When NbTiSe3Te (P3m1) (+0.75% biaxial strain parallel to (0001)) is calculated with r²SCAN+rVV10, the cell volume per atom is 23.6 Å³ per atom.
When AlInGa2P3As (Pm) is calculated with HSE06@PBE, the calculated band-gap energy is 1.73 eV.
When ordered AlP0.5As0.5 (P3m1) (+3% biaxial (0001) strain at constant perpendicular cell length) is calculated with DFT (PBE) (remark: without LO-TO splitting), the highest Γ-point phonon frequency is 384 1/cm.
We ran MACE-MPA-0 (machine-learned potential) on InGa3Sb3As (Amm2) and found that its bulk modulus is 46 GPa.
When rhombohedral Sb (R-3m) (+2% biaxial strain in the (0001) plane, other dimensions held) is calculated with DFT (PBE) (remark: doubtful), the DOS within ~0.2 eV of EF is 0.074 states/eV per atom.
We ran DFT (PBEsol) on cobalt nickel silicide (Co3NiSi8) (Cmmm) and found that its longest Co bond length in the first coordination shell is 2.308 angstrom.
When CoCu3Al3 (R3m) (+2.4% biaxial strain in the (0001) plane, other dimensions held) is calculated with DFT-LDA, the net magnetization is 0.07 μ_B/atom.
When SiCO4 (Cmmm) (external pressure of 8 GPa) is calculated with PBE+D3(BJ) (remark: doubtful), the calculated band-gap energy is 2.03 eV.
When ordered Ga0.5Al0.5P (P3m1) (+1.5% [0001] uniaxial strain) is calculated with GFN1-xTB (tight binding), the cell volume per atom is 22.1 Å³ per atom.
When indium gallium selenide (InGaSe3) (R32) is calculated with DFT-LDA, the second-order elastic constant C33 is 107.5 GPa, the second-order elastic constant C44 is 13.17 GPa, the νH is 0.377, the longitudinal acoustic velocity (polycrystalline average) is 4.031 km/s, the polycrystalline shear wave velocity is 1.792 km/s and the θD from elastic constants is 211.8 K.
When BaSrTi2O6 (Amm2) is calculated with DFT (PBEsol), the a-axis lattice constant is 7.848 angstrom, the unit-cell edge length b is 5.581 angstrom, the unit-cell edge length c is 5.591 angstrom, the ρ_calc is 5.651 g/cm^3, the mean nearest-neighbour distance is 2.070 angstrom and the smallest first-neighbour distance of strontium is 2.681 angstrom.
In the lab, unstrained PbTiO3 (macedonite, tetragonal, P4mm) shows a density of 7.82 g/cm³ (natural mineral). In the lab, unstrained PbTiO3 (tetragonal perovskite, P4mm) shows a = 3.905 Å (293 K). We ran DFT (PBEsol) on tetragonal PTO (+3% [110] uniaxial strain) and found that its a-axis lattice constant is 3.936 angstrom, its ρ_calc is 8.024 g/cm^3, its mean nearest-neighbour distance is 2.016 angstrom, its smallest first-neighbour distance of titanium is 1.787 angstrom and its longest Ti bond length in the first coordination shell is 1.987 angstrom.
We ran DFT-LDA on tungsten molybdenum sulfide (W2MoS9) (Cmmm) (external pressure of 4.5 GPa) and found that its DOS within ~0.4 eV of EF is 0.651 states/eV per atom.
We ran revTPSS on KLaZr2O6 (I-42m) (+0.8% biaxial strain in the (001) plane) and found that its electron effective mass m* is 1.78 m_e.
When yttrium scandium indium nitride (YScInN3) (C2/m) is calculated with DFT (PBE), the orientationally averaged effective hole mass (harmonic average) is 0.487 m_e.
Measurements on FeF2 (P42/mnm) find a highest zone-centre phonon of 494 cm⁻¹ (Raman). We ran DFT (PBEsol) on iron(II) fluoride (P42/mnm) (remark: doubtful: the cells may differ in a second way, such as a distortion that only some of them made, so their differences needn't come from the stated change; without LO-TO splitting) and found that its highest Γ-point phonon frequency is 450 1/cm.
When In2O3 (R-3c) is measured, the volume is 12.61 Å³/atom (diffraction). We ran DFT (PBEsol) on indium(III) oxide (Fdd2) and found that its cell volume per atom is 12.3 Å³ per atom.
When SnGe2O6 (C222) is calculated with rigid-ion Morse (force field), the cell volume per atom is 19.2 Å³ per atom.
When 27R-silicon carbide (+1.5% [1-100] uniaxial strain) is calculated with Tersoff (force field), the E_strain is 3.233 meV per atom and the uniaxial tensile stress (negative in compression) is 6.662 GPa.
We ran HSE06 hybrid DFT on a 2D slab of Hf2Zr2Se3S5 (strained +3% along both in-plane axes) and found that its ionization energy is 6.79 eV.
When NbCd3 (Pm-3m) is calculated with DFT (PBE), the DOS within ~0.2 eV of EF is 0.448 states/eV per atom, the Fermi velocity averaged over the Fermi surface is 4.593 10⁵ m/s, the Hill shear modulus is 47.85 GPa, the polycrystalline Young's modulus (Hill) is 122.9 GPa, the second-order elastic constant C11 is 138.4 GPa and the second-order elastic constant C12 is 73.32 GPa.
We ran DFT (PBEsol) on TaVWN3 (Amm2) and found that its ΔHf is -1.02 eV per atom.
We ran optB86b-vdW on Nb4CrCN4 (R3m) and found that its DOS within ~0.2 eV of EF is 0.435 states/eV per atom, its spin polarisation in the vicinity of the Fermi level is -11.36 % and its highest spin magnetic moment among all atomic sites is 2.336 μ_B.
When paraelectric LiNbO3 (R-3c) (at 3 GPa) is calculated with DFT (PBEsol), the electron effective mass m* is 0.59 m_e.